RbCdCl3 [P6_3/mmc], -0.75% (10-10) biaxial strain by DFT-r2SCAN => mean atomic volume 28.8 Å³/atom [measured: unstrained RbCdCl3 (Pnma): volume 26.90 Å³/atom (diffraction)]
Pd2NiSn [P4/mmm] by DFT-r2SCAN => formation enthalpy -0.33 eV atom⁻¹
La4Zn4As3P [Imm2] by DFT-r2SCAN => density of states N(E) averaged over approximately EF ± 0.4 eV 0.359 states/eV per atom, frequency of the highest optical mode at Γ in the computed cell 300.8 1/cm, LaZnAs–LaZnP mixing energy (P63/mmc endmembers as reference) 3.382 meV/atom
YAu5As [P4/mmm], cell parameters taken from YPt5As by DFT-PBEsol => density of states N(E) averaged over approximately EF ± 0.2 eV 0.409 states/eV per atom
RbTlPb2Cl6 [R3], cell parameters taken from KTlPb2Cl6 by r2SCANh => computed VBM–CBM gap 3.86 eV
ScIn2AlN4 [Amm2], at 4 GPa by PBE0 => computed VBM–CBM gap 3.13 eV
CsBr3 [R-3m] by DFT-HSE06 => formation enthalpy -1.07 eV atom⁻¹ [measured: CsBr3 (Pnma): formation enthalpy -432.6 kJ/mol, or -1.121 eV/atom (298.15 K, National Bureau of Standards evaluation of measurements)]
KIrS2 [R-3m] by MACE-MPA-0 (machine-learned potential) => C11 112.3 GPa, C12 35.95 GPa, C13 29.01 GPa, C33 132.1 GPa, C44 -12.11 GPa
Hg3In3As2PSe3 [Cm] by AM05 (remark: doubtful: it includes the strain energy of another functional's geometry) => HgInAsSe–HgInPSe mixing energy (R3m endmembers as reference) 0.191 meV/atom
NiPdAg4 [Pmmm], cell parameters taken from PtPdAg4 by DFT-HSE06 => computed VBM–CBM gap 0.00 eV
Pb2SeTe [P4/nmm], +2.4% (001) biaxial strain by DFT-PBEsol => half-trace of the in-plane stress tensor (compression negative) 2.825 GPa
KRbMg3GeP4 [P2], -1.2% uniaxial strain parallel to [001] by DFT-PBEsol => computed min. direct gap 1.241 eV
MgCd2AsClI2 [Pm] by BEEF-vdW => mean atomic volume 37.1 Å³/atom
cubic perovskite BaFeO3 by r2SCAN+rVV10 => magnetic moment per atom 0.80 μB/atom [measured: saturation moment per atom 0.7 μB (cubic perovskite, powder, in a saturating field, magnetisation)]
HfZrGe2O8 [I-4m2], +1.6% biaxial strain in the (100) plane by PET-MAD-S 1.6 (machine-learned potential) => mean atomic volume 12.0 Å³/atom
BaAu2In2 [I4/mmm] by DFT-r2SCAN => mean atomic volume 26.2 Å³/atom [measured: BaAu2In2 (Pnma): volume 25.51 Å³/atom (293 K, diffraction)]
SrCa4O5 [C2/m], +1.6% (001) biaxial strain by DFT-r2SCAN => lowest zone-center optical phonon frequency (negative if imaginary) 127.9 1/cm, average high-frequency dielectric constant 3.518, n∞ (orientational average) 1.876
CdHgZn2Se4 [P-42m] by MACE-MPA-0 (machine-learned potential) => formation enthalpy -0.56 eV atom⁻¹
Ru2Pt [C2/c] by DFT (LDA) => computed VBM–CBM gap 0.00 eV
Sc2TaNbO8 [P2] by DFT-HSE06 => electron effective mass m* 1.99 m_0
LaLuNiCu [Amm2] by PET-OMat-S (machine-learned potential) => mean atomic volume 21.6 Å³/atom
AgBS2 [C2/c] by DFT-PBEsol => mean atomic volume 19.2 Å³/atom
Au5Si [P-62m] by DFT-PBEsol => density of states N(E) averaged over approximately EF ± 0.2 eV 0.349 states/eV per atom, orientationally averaged unscreened plasma frequency 6.380 eV, basal-plane Drude plasma energy ħω_p 6.159 eV, c-axis unscreened plasma energy 6.801 eV, ρ × λ (directional average) 11.10 10⁻¹⁶ Ω m², (ρλ)_ab 11.41 10⁻¹⁶ Ω m²
NaAg2PoF [P4/mmm] by DFT-HSE06 (remark: doubtful: it includes the strain energy of another functional's geometry) => Na3PoF–Ag3PoF mixing energy (Pm-3m endmembers as reference) -33.69 meV/atom
Ti2CoAl3 [R-3m], at 4 GPa by EAM (force field) (remark: doubtful: it relaxed to a cell whose proportions differ from the given one's by over 8%) => mean atomic volume 15.4 Å³/atom
BaSrAg2Ga6 [Amm2] by DFT-PBEsol => formation enthalpy -0.40 eV atom⁻¹
In2H2IBr3 [P3m1], cell parameters taken from Sc2H2IBr3 by rVV10 (remark: without LO-TO splitting) => ω_max(Γ) 879 1/cm
TiGe3N4O2 [P1] by DFT-PBEsol => B0 74 GPa
AuBr3 [R-3m] by DFT-HSE06 => lowest zone-center optical phonon frequency (negative if imaginary) -65.56 1/cm
Sc2ZrPdPt2 [C2/c], +2% (001) biaxial strain by DFT-PBEsol => computed VBM–CBM gap 0.00 eV
Ta2V2C3 [R3m] by DFT-HSE06 => computed VBM–CBM gap 0.00 eV
LiTl4Br3I2 [C2/m] by DD-RSH-CAM+SOC => computed VBM–CBM gap 3.41 eV